DFT results

monoclinic HfSe$_{8}$Ti$_{3}$ in C2/m, at 1 GPa
functional: r2SCAN
unit-cell edge length a: 11.49 Å
b: 7.231 Å
lattice constant c: 6.455 Å
volumetric mass density: 5.906 g/cm³
⟨d$_{NN}$⟩: 2.518 Å
shortest Se nearest-neighbour distance: 2.508 Å

cubic Mg$_{6}$W in Fm$\bar{3}$m
functional: LDA
bulk modulus: 61 GPa

tetragonal Ba$_{4}$BiITe$_{2}$ in I4/mmm
functional: LAK
average volume per atom: 46.9 Å³ per atom

orthorhombic NbSe$_{2}$ in Fmm2
functional: rVV10
D(E) averaged from about 0.2 eV below to about 0.2 eV above E$_{F}$: 0.991 states/eV per atom
⟨v$_{F}$⟩: 2.259 10⁵ m/s

rhombohedral Al$_{2}$BaBi$_{2}$O$_{7}$ in R32, -2% uniaxial strain along [0001]
functional: HSE06
average volume per atom: 17.6 Å³ per atom

orthorhombic Li$_{4}$Sc$_{3}$Si$_{4}$ in Immm
functional: r2SCAN
average volume per atom: 16.2 Å³ per atom

hexagonal AgAlO$_{2}$ in P6$_{3}$/mmc, +6.75% shear strain between [0001] and [11-20]
functional: PBEsol+D3(BJ)
electron band mass: 0.49 m_0

Fe3Pt2Ni5 in P3m1
functional: EAM (force field)
average volume per atom: 11.7 Å³ per atom

AuCuTe in Cmcm
functional: MACE-MPA-0 (machine-learned potential)
average volume per atom: 23.5 Å³ per atom

monoclinic Mg$_{3}$Se$_{2}$Te$_{4}$Zn$_{3}$ in Cm
functional: PBEsol
⟨d$_{NN}$⟩ (Zn site, 4-fold coordination): 2.568 Å

orthorhombic As$_{8}$InPbSi$_{2}$Zn$_{4}$ in Amm2, +1% uniaxial strain along [010]
functional: SevenNet-l3i5 (machine-learned potential)
average volume per atom: 24.7 Å³ per atom

monoclinic CuLa$_{2}$OP$_{2}$ in C2/m, -1.5% biaxial strain in the (001) plane
functional: r2SCAN
average volume per atom: 19.7 Å³ per atom

hexagonal Co$_{7}$Hf in P$\bar{6}$m2
functional: MACE-MPA-0 (machine-learned potential)
C44: 52.00 GPa
Voigt-Reuss-Hill Poisson ratio ν$_{VRH}$: 0.350
aggregate compressional wave velocity V$_{P}$: 5.098 km/s
aggregate shear-wave velocity V$_{S}$: 2.446 km/s
θ$_{D}$ from elastic constants: 357.8 K

tetragonal InS in I4/mmm
functional: LDA
D(E) averaged from about 0.2 eV below to about 0.2 eV above E$_{F}$: 0.081 states/eV per atom

L10 FeNi in P4/mmm, +2.4% uniaxial strain along [001]
functional: WC
magnetization M: 1.55 μB per atom
experiment: unstrained Fe0.5Ni0.5 (alloy, Fm-3m): saturation moment per atom = 1.56 μB (single crystal, 300 K, disordered, volume magnetization)

Ti3HfCN3 in P4/mmm, +1.5% uniaxial strain along [110]
functional: GFN1-xTB (tight binding)
average volume per atom: 9.8 Å³ per atom

orthorhombic Br$_{2}$CrF in Immm, on the lattice of CrFCl2
functional: LDA
magnetization M: 0.75 μB per atom

pyrochlore O$_{3}$PbSn, at 2 GPa
functional: HSE06
calculated bandgap energy: 0.00 eV
experiment: O3PbSn (Fd-3m) at ambient pressure: band gap = 2.8 eV (powder, UV-vis diffuse reflectance)

thiourea (CH$_{4}$N$_{2}$S) in Pnma, at 6 GPa
functional: DD-r2SCANH
calculated E$_{g}$ (direct): 5.265 eV

hexagonal SnTe in P6$_{3}$/mmc, started as wurtzite
functional: HSE06
absorption edge at α = 10 μm⁻¹: 1.063 eV
reflectivity at 589 nm: 48.86 %
n(589 nm): 3.079
Im(ñ) at 589 nm: 2.728
n(193 nm): 0.965
Im(ñ) at 193 nm: 1.574
experiment: SnTe (Fm-3m): refractive index = 6.5 (at 1000 nm, 298 K)

orthorhombic O$_{3}$SnSr in Imma, at 10 GPa
functional: LC-ωPBE
calculated bandgap energy: 9.78 eV
experiment: O3SnSr (Pnma) at ambient pressure: band gap = 3.9 eV (powder, 295 K, UV-Vis-NIR reflectance)

tetragonal Al$_{8}$Ga$_{4}$NiPtY$_{2}$ in I4/mmm
functional: r2SCAN
average volume per atom: 17.6 Å³ per atom

TiFeCoAl in F-43m
functional: WC
remark: doubtful: the gap is so narrow that the bands may be crossed or inverted
calculated E$_{g}$ (direct): 0.081 eV

monoclinic Fe$_{4}$MnNiPt$_{2}$ in P2/m, P2/m order
functional: PBEsol+DMFT
calculated bandgap energy: 0.00 eV

orthorhombic Au$_{2}$BiK$_{4}$P in Amm2, +2% uniaxial strain along [100], other dimensions held
functional: HSE06
calculated E$_{g}$ (direct): 1.557 eV
energy difference ΔE with respect to the unstrained lattice: 1.201 meV/atom
uniaxial stress σ (positive in tension): 0.452 GPa

Nb8Au in I4/mmm
functional: PBEsol
D(E) averaged from about 0.2 eV below to about 0.2 eV above E$_{F}$: 0.862 states/eV per atom
Hill-averaged shear modulus G$_{H}$: 53.00 GPa
E$_{VRH}$: 145.5 GPa
C11: 262.8 GPa
C12: 166.5 GPa
C13: 144.8 GPa

Co4Pd in I4/mmm
functional: PET-OMat-S (machine-learned potential)
Hill-averaged shear modulus G$_{H}$: 88.17 GPa
E$_{VRH}$: 223.6 GPa
C11: 302.2 GPa
C12: 58.44 GPa
C13: 127.9 GPa
C33: 215.9 GPa

rhombohedral InO$_{6}$Sc$_{3}$ in R3
functional: PBEsol
average volume per atom: 11.9 Å³ per atom

Ga4Te2SeS in R3m
functional: HSE06+D3(BJ)
C13: 14.73 GPa
C33: 43.78 GPa
C44: 15.39 GPa
Voigt-Reuss-Hill Poisson ratio ν$_{VRH}$: 0.231

tetragonal AsCsMg$_{4}$N$_{2}$ in P4/mmm
functional: PBEsol
absorption edge at α = 10 μm⁻¹: 2.332 eV
reflectivity at 589 nm: 25.99 %
n(589 nm): 3.050
Im(ñ) at 589 nm: 0.285
n(193 nm): 1.721
Im(ñ) at 193 nm: 2.070

tetragonal Ca$_{2}$IrO$_{4}$ in P4/mmm
functional: SevenNet-0 (machine-learned potential)
bulk modulus: 68 GPa

trigonal HfPt$_{3}$Se$_{5}$Te$_{3}$ in P3m1
functional: rev-vdW-DF2
D(E) averaged from about 0.4 eV below to about 0.4 eV above E$_{F}$: 0.340 states/eV per atom